YAlN2 in R3m by PBEsol => atomic volume 14.1 Å3/atom
chalcopyrite copper aluminium ditelluride by PBE => atomic volume 28.5 Å3/atom
Mn₃Co₂NiGe₆ in Cmmm, No. 65 by PBEsol => atomic volume 13.9 Å3/atom
RuAl2 in I4/mmm, at 8 GPa by PBEsol => atomic volume 13.2 Å3/atom
α-elemental tin by MACE-MPA-0 (machine-learned potential) => atomic volume 35.8 Å3/atom; vs experiment: volume 34.19 Å³/atom (diffraction)
Ti₂Pt₂GeSi in P4̄m2, No. 115, -0.75% equibiaxial strain in (001) by PET-OMat-S (machine-learned potential) => atomic volume 17.4 Å3/atom
TlMnGeO4 in Pnma by PBE+U => atomic volume 14.5 Å3/atom
Ti3W4 in Fmmm, +0.8% uniaxial strain along [001] by EAM (force field) => atomic volume 16.7 Å3/atom